HSE06+D3 gives Cr3B4 [Immm] a lattice parameter a of 2.894 Å, a unit-cell edge length b of 3.086 Å and a length of lattice vector c of 12.809 Å. In experiments on it, a = 2.952, b = 2.986, c = 13.02 Å (diffraction, on the paper's own axes).

optB88-vdW gives monoclinic MnBiO3 [C2/c] a lattice parameter a of 9.598 Å, a unit-cell edge length b of 5.563 Å, a length of lattice vector c of 9.732 Å and a β of 108.86 deg. In experiments on MnBiO3 (C2/c), a = 9.541, b = 5.613, c = 9.863 Å (polycrystal, 300 K, neutron powder diffraction, on the paper's own axes).